Simulation summary

crystal	symmetry	system	functional	remark	result	measured
In2Al2PAs3	Pm	-	DFT (LDA)	-	lattice parameter a 5.756 Å; length of lattice vector b 4.078 Å; lattice parameter c 8.182 Å; conventional unit-cell parameter β 90.11 deg	-
Ti2GaAs3	P-6m2	neutral Ga interstitial (Ga_i), 24-atom simulation cell	MS2	doubtful: the cells may differ in a second way, such as a distortion that only some of them made, so their differences needn't come from the stated change	average DOS within approximately ±0.4 eV of the Fermi level 0.455 states/eV per atom	-
Mg5ZnO6	C2/m	(100) surface, thickness t = 13.6 Å	DFT-PBE	-	valence band maximum below the vacuum level 4.43 eV	-
MgZnO2	R3m	-	DFT-PBE	doubtful: it includes the strain energy of another functional's geometry	formation enthalpy -1.92 eV/atom	-
alpha-Si3N4	P31c	S substituting for N (site 2 of 4), 1 in 16	B3LYP	-	calculated max. energy gap near EF 4.365 eV; calculated E_LUMO − E_HOMO 0.000 eV; total magnetization of the cell 1 Bohr magnetons; largest atomic spin magnetic moment 0.043 Bohr magnetons	undoped Si3N4 (P31c): optical gap 5.6 eV (powder, diffuse reflectance edge)
CdZnGeO4	Pmma	-	MACE-MPA-0+D3(BJ) (machine-learned potential)	-	Hill shear modulus 54.82 GPa; VRH Young's modulus 146.3 GPa; maximum zone-centre vibrational frequency of the computational cell 720.0 cm⁻¹; VRH Poisson's ratio 0.335; vL (polycrystal) 5.955 km/s; transverse sound velocity vt of the polycrystalline aggregate 2.968 km/s	-
HfTaNbC3	I4mm	-	DFT (LDA)	-	average DOS within approximately ±0.4 eV of the Fermi level 0.321 states/eV per atom	-
IrPt2Cu3	P3m1	substitutional Ga on the Pt site (Ga_Pt) (next to 6 Cu and 6 Pt), 25% Ga substitution	DFT (r2SCAN)	doubtful	total magnetization of the cell 1.829 Bohr magnetons	-
GeSi3	Cmcm	Co substituting for Si (next to 1 Ge and 3 Si), 1 in 24	DFT-PBEsol	-	calculated E_LUMO − E_HOMO 0.000 eV	-
Ta3CN2	Amm2	-	PW91	-	average DOS within approximately ±0.2 eV of the Fermi level 0.219 states/eV per atom	-
GeSi5N8	Pm	Se substituting for N (site 7 of 8), 1 in 16	SevenNet-0 (machine-learned potential)	-	substitution energy 4.52 eV	-
ZrOSe	P4/nmm	-	DFT (r2SCAN)	-	lattice parameter a 3.675 Å; lattice parameter c 6.676 Å; mass density 6.859 g/cm^3; average distance from each atom to its closest neighbor 2.433 Å; min. internuclear distance 2.210 Å	-
MnPS3	C2/m	sheet, 1 layer	DFT (LDA)	not the ground state	work function φ 5.43 eV	MnPS3 (layered MPS3 structure, C2/m): work function 5.45 eV (few layers, 13 layers, (001) face, ARPES secondary electron cutoff)
Ti3Pd5	P4/mmm	(110) surface, 7.0 Å film	DFT-PBE	-	calculated VBM–CBM gap 0.00 eV	-
K2TaNbO6	P4/mmm	neutral H interstitial, 30-atom cell	DFT-PBE	-	greatest distance moved by any host atom 0.142 Å	-
Al3GaTe2Se2	-	2D sheet	DFT (r2SCAN)	doubtful: it includes the strain energy of another functional's geometry	E_mix (reference: Al2TeSe and Ga2TeSe sheets of the same type) 11.06 meV per atom	-